DFT results

- NbSn2 (Fddd): DFT (PBEsol) V/N 21.9 Å³/atom [experimental value: volume 22.19 Å³/atom (diffraction)]
- Rb$_3$NbSe$_3$Te (Cc, No. 9): PET-OMAD-S+D3(BJ) (machine-learned potential) v$_t$ (polycrystal) 1.380 km/s, Debye temperature (elastic) 142.1 K
- α-tin(II) sulfide (Pnma, No. 62), ε$_{biax}$ = +0.8% in the (001) plane: DFT (r2SCAN) hole effective mass (harmonic mean over directions) 0.522 m0, E(ε) − E(0) 0.353 meV atom⁻¹, mean biaxial stress (tension positive) 0.289 GPa [experimental value: unstrained SnS (orthorhombic, Pnma): hole mass 0.95 m_e (density-of-states)]
- ordered Ba$_{0.25}$Sr$_{0.75}$O (Cmmm, No. 65): DFT (r2SCAN) calculated smallest direct gap 3.165 eV
- hafnium lead oxide Hf$_3$PbO (Cmcm, No. 63), ε$_{biax}$ = -2% in the (010) plane: DFT (PBEsol) (remark: doubtful) E(ε) − E(0) 5.165 meV atom⁻¹
- Cu3AsS4 (P-43m), +1% biaxial strain in the (111) plane: DFT (r2SCAN) V/N 18.4 Å³/atom [experimental value: unstrained Cu3AsS4 (Pmn21): volume 18.27 Å³/atom (diffraction)]
- potassium magnesium hydride K$_2$MgH$_4$ (I4/mmm, No. 139): DFT (PBEsol) modulus of rigidity (Hill average) 18.53 GPa, Young's modulus E in the Hill approximation 44.40 GPa, elastic stiffness constant C$_{11}$ 52.30 GPa, elastic stiffness constant C$_{12}$ 13.55 GPa, elastic stiffness constant C$_{13}$ 11.49 GPa
- HfMo$_2$O$_8$ (hafnium molybdate) (P-3m1, No. 164): sX-LDA electron band mass 0.82 m0